| Formula | Symmetry | Case | Functional | Remark | Result | observed |
|---|---|---|---|---|---|---|
| AgAuSSe(11-20) | R3m, no. 160 | film 4.0 angstroms in thickness | DFT-LDA | - | surface energy per unit area 0.25 J m-2 | - |
| ZrTi3N4 | Pm-3m, no. 221 | neutral V_Ti center, supercell of 32 atoms | GGA-PBEsol | - | average outward displacement of the defect's nearest neighbors 0.080 Å; maximum host-atom displacement 0.096 Å | - |
| WSnTe4 | Imma, no. 74 | - | r²SCAN | - | ΔHf -0.02 eV per atom | - |
| Cd4MnS5 | Cm, no. 8 | neutral V_Cd center (site 4 of 4), 30 atoms per supercell, pure elements as reference | GGA-PBEsol | - | defect formation enthalpy ΔHf 2.94 eV | - |
| Al3As2P | Cc | - | GGA-PBEsol | - | atomic volume 22.1 Å³/atom | - |
| cubic magnesium stannide(111) | - | film 11.8 angstroms in thickness | GGA-PBEsol | doubtful: it includes the strain energy of another functional's geometry | surface energy per unit area 0.51 J m-2 | - |
| TaNbAsP(010) | Imm2, no. 44 | film 10.2 angstroms in thickness | GGA-PBEsol | - | workfunction 4.67 eV | - |
| AgTe3 | Im-3m | - | WC | doubtful: it includes the strain energy of another functional's geometry | ΔHf -0.01 eV per atom | - |
| InGa4AsP4 | I-4 | - | GGA-PBE | - | electron effective mass m* 0.09 m0 | - |
| PdCuSn2 | Pnnm | - | GGA-PBEsol | - | atomic volume 19.0 Å³/atom | - |
| PbZnO2(010) | P21/m, no. 11 | film 5.5 angstroms in thickness | HSE06+D3(BJ) | - | calculated minimum direct band gap 3.799 eV | - |
| Na3Cl2Br | I4/mmm, no. 139 | - | DFT-LDA | doubtful: it includes the strain energy of another functional's geometry | ΔHf -1.96 eV per atom | - |
| AgCoAl(100) | I4mm, no. 107 | film 8.7 angstroms in thickness | PET-OMat-S (machine-learned potential) | - | surface energy per unit area 1.43 J m-2 | - |
| Cd3ZnTe3Se | R3m, no. 160 | - | GGA-PBEsol | - | ΔHf -0.35 eV per atom | - |
| WSSe | P-3m1, no. 164 | - | RPBE | - | calculated E_gap 0.76 eV | WSSe (P3m1): optical gap = 1.9 eV (film, 1 layer, 0 K, photoluminescence) |
| Zn4SO3 | P-43m, no. 215 | - | PBEsol+D3 | - | ΘD (elastic) 385.9 K | - |
| Ga4As2BrCl | Pm, no. 6 | - | GGA-PBEsol | doubtful | mean electronic dielectric constant ε∞ 10.35; zero-frequency electronic refractive index (directional average) 3.218 | - |
| CsFe2SiAs(100) | I4mm, no. 107 | film 5.5 angstroms in thickness | MACE-MPA-0 (machine-learned potential) | - | surface energy per unit area 0.57 J m-2 | - |
| AlB2-type titanium diboride | P6/mmm, no. 191 | neutral O_i center, supercell of 24 atoms | GGA-PBE | - | density of electronic states g(E) within roughly 0.4 eV on either side of the Fermi level 0.187 states/eV per atom | - |
| γ-gallium(II) selenide | R3m, no. 160 | neutral Ga_Se center (site 1 of 2), supercell of 28 atoms | PBE+D3(BJ) | - | calculated largest energy gap near the Fermi level 0.768 eV; calculated HOMO-LUMO energy gap ΔEHL 0.000 eV | undoped GaSe (R3m): band gap = 2.0 eV |
| Ti2PdAu | Pmm2, no. 25 | - | GGA-PBEsol | - | density of electronic states g(E) within roughly 0.4 eV on either side of the Fermi level 1.135 states/eV per atom | - |
| Cd3ZnSe2S2 | Pmm2, no. 25 | - | GGA-PBEsol | - | ΔHf -0.61 eV per atom | - |
| WHf3Se8 | Pmm2, no. 25 | P_Se center (site 4 of 4), sublattice concentration 1/16 | r2SCAN+rVV10 | - | a-axis lattice constant 3.566 Å; lattice constant b 12.69 Å; length of lattice vector c 6.245 Å; mean dopant-site bond length (CN = 3) 2.523 Å; relative change in volume per atom -1.534 % | - |
| Co4GeSi3 | R3, no. 146 | Pt_Co center (next to 6 Co, 1 Ge and 6 Si), 25% Pt-doped | GGA-PBEsol | - | a-axis lattice constant 6.386 Å; length of lattice vector c 7.990 Å; mean dopant-site bond length (CN = 13) 2.629 Å; relative change in volume per atom 8.290 % | - |
| ZrTiNbN3 | Imm2, no. 44 | - | rev-vdW-DF2 | doubtful: it includes the strain energy of another functional's geometry | ΔHf -1.66 eV per atom | - |
| beta-PbO | Pbcm | sheet, 2 layers | r²SCAN | - | reciprocal of the direction-averaged inverse hole effective mass 2.508 m0 | - |
| CoPd(11-20) | P-6m2, no. 187 | film 8.0 angstroms in thickness | GGA-PBEsol | - | density of electronic states g(E) within roughly 0.2 eV on either side of the Fermi level 1.193 states/eV per atom; spin polarization near the Fermi level -84.03 %; largest local magnetic moment (spin contribution) 1.999 μB | - |
| InBP2 | P3m1, no. 156 | - | PET-OMat-S (machine-learned potential) | - | compression modulus 80 GPa | - |
| Mg7ZnO8 | C2/m, no. 12 | - | GGA-PBE | - | calculated largest energy gap near the Fermi level 3.592 eV; calculated HOMO-LUMO energy gap ΔEHL 3.592 eV | - |
| Pt2Mo-type MoNi2(001) | - | film 15.2 angstroms in thickness | GGA-PBEsol | - | workfunction 5.22 eV | - |
| tetrataenite (FeNi) | - | - | GGA-PBEsol | - | atomic volume 10.8 Å³/atom | volume = 11.49 Å³/atom (diffraction) |
| bismuth oxyselenide (Bi2O2Se) | I4/mmm, no. 139 | (101) slab, film 3.7 angstroms in thickness | DFT-LDA | doubtful: it includes the strain energy of another functional's geometry | surface energy per unit area 0.51 J m-2 | - |